{"compound": "GaTbSb2", "space_group": "#20", "method": "r2SCAN+rVV10", "ΔEf [eV per atom]": -0.73}
{"compound": "LiNbO3-type TaLiO3", "system": "gap: G0W0", "method": "the Bethe-Salpeter equation (on r2SCAN's bands, from G0W0's gap)", "calculated optical gap (first bright exciton, based on the G₀W₀ band gap) [eV]": 5.42}
{"compound": "AlB2-type ThSi2", "method": "DFT (PBEsol)", "phonon-limited resistivity along the most conductive direction at 300 K [μΩ·cm]": 11.38, "resistivity anisotropy ρ_max/ρ_min": 1.64, "ρph(77 K) from Ziman's resistivity formula [μΩ·cm]": 1.68, "temperature coefficient of the phonon-limited resistivity at 300 K [% per K]": 0.39, "electron momentum relaxation time at 300 K (Drude model) [fs]": 12.9, "unscreened plasma energy ħω_p calculated with the PBEsol functional [eV]": 5.38}
{"compound": "Cu4KAs", "space_group": "#63", "method": "r2SCAN+rVV10, for the best-conducting or the mean polarisation", "ħω_p of the lowest plasmon (most conductive polarisation or polarisation average) [eV]": 12.74}
{"compound": "InSr2N", "space_group": "#63", "method": "DFT (PBEsol)", "net magnetization [μB/atom]": 0.00}
{"compound": "HgNi3N", "space_group": "#221", "method": "DFT (r2SCAN)", "atomic volume [Å³ per atom]": 11.3}
{"compound": "KScO2", "space_group": "R-3m", "method": "r2SCAN+rVV10", "ΔEf [eV per atom]": -3.09}
{"compound": "Be2NO2F5", "space_group": "#5", "method": "the Bethe-Salpeter equation for an X-ray absorption spectrum (on r2SCAN's bands)", "N K-edge XANES first-peak cross section (BSE) [Mb]": 15.181}
{"compound": "Y2AsTe3", "space_group": "P-4m2", "method": "linear response in PBEsol", "electron-phonon coupling constant λ": 0.34}
{"compound": "Zr2HfN3", "space_group": "#71", "method": "DFT (r2SCAN)", "calculated density [g cm⁻³]": 9.37, "ΔE vs. competing phases [meV atom⁻¹]": 35, "atomisation energy per atom [eV per atom]": 7.28, "electronic density of states at the Fermi level N(EF) [per eV per atom]": 0.31}
{"compound": "rocksalt LuS", "space_group": "#225", "method": "DFT (PBEsol)", "electrical resistivity of a square nanowire 8 nm wide at 300 K [μΩ·cm]": 26.9}
{"compound": "InBa2O3F", "space_group": "#129", "method": "r2SCAN+rVV10", "ΔEf [eV per atom]": -2.88}
{"compound": "Ag3PO4", "space_group": "P-43n", "method": "r2SCAN+rVV10", "atomic volume [Å³ per atom]": 13.4, "measured": "volume 13.68 Å³/atom (diffraction)"}
{"compound": "RbAgNb2O6", "space_group": "R3m", "method": "r2SCAN, of the electrons alone", "optical refractive index": 2.308, "birefringence": 0.125}
{"compound": "Tl3Mg", "space_group": "#221", "method": "anisotropic Eliashberg theory in PBEsol", "anisotropic Eliashberg Tc [K]": 3.3}
{"compound": "HCl", "space_group": "#193", "method": "r2SCAN+rVV10", "net magnetization [μB/atom]": 0.00}